Calculated properties

Q: What does DFT-LDA give for cadmium mercury sulfide (Cd4HgS5) (Cm) (remark: doubtful: it includes the strain energy of another functional's geometry)?
A: The enthalpy of formation is -0.6 eV/atom.

Q: What does DFT-LDA give for hcp Ru (P63/mmc) (pressurized to 8 GPa)?
A: The calculated band gap Eg is 0.0 eV.
In the lab, Ru (P63/mmc) at ambient pressure shows a band gap of 0 eV (a metal, no gap).

Q: What does GGA-PBEsol give for GaIn2B2P5 (R3m)?
A: The volume per atom is 18 A^3/atom.

Q: What does GGA-PBEsol give for Pb2SbVO6 (Amm2)?
A: The density of states N(E) averaged over approximately EF ± 0.2 eV is 0.296 states/eV per atom, the spin polarization P close to the Fermi level is 83.37 % and the highest spin magnetic moment among all atomic sites is 1.357 Bohr magnetons.

Task: estimate the DFT-LDA result for PtAg (P63/mmc) (remark: doubtful).
Answer: density of states N(E) averaged over approximately EF ± 0.2 eV 0.388 states/eV per atom

Q: What does r²SCAN give for WTaSi2C4 (P3m1) ((0001) biaxial strain, ε∥ = -2.4%, ε⊥ = 0)?
A: The average nearest-neighbor distance is 1.918 angstrom, the shortest center-to-vertex distance in the Ta coordination polyhedron is 2.030 angstrom and the longest Ta bond length in the first coordination shell is 2.137 angstrom.

Q: What does PBE+U give for manganese niobium oxide (Mn2Nb2O7) (Fd-3m)?
A: The enthalpy of formation is -2.6 eV/atom.

Task: estimate the MACE-MPA-0 (machine-learned potential) result for MoCoAl2 (P4/mmm).
Answer: enthalpy of formation -0.3 eV/atom

Task: estimate the PET-MAD-S 1.6 (machine-learned potential) result for rock-salt NaCl (Fm-3m) (uniaxial [001] strain of +2%).
Answer: volume per atom 22 A^3/atom
Experimentally, unstrained NaCl (Fm-3m) has a volume of 22.42 Å³/atom (295 K, diffraction).

Q: What does r²SCAN give for TiTaO4 (Cmmm)?
A: The density of states N(E) averaged over approximately EF ± 0.2 eV is 0.439 states/eV per atom, the spin polarization P close to the Fermi level is 72.66 % and the highest spin magnetic moment among all atomic sites is 0.506 Bohr magnetons.

Task: estimate the rev-vdW-DF2 result for Al2B2N3P (Pmm2) (pressurized to 1 GPa).
Answer: longest Al bond length in the first coordination shell 1.948 angstrom and relative change in volume ΔV/V0 -2.859 %

Q: What does GGA-PBE give for CSi3O8 (Cmmm)?
A: The enthalpy of formation is -1.7 eV/atom.